formula  space group  experimental value  method  calculated band gap [eV]
Sr2TeF2  I4/mmm, No. 139  -  HSE06  3.12
LaAuSb2  P4/nmm, No. 129  band gap 0 eV (a metal, no gap)  HSE06 with spin-orbit coupling  0.00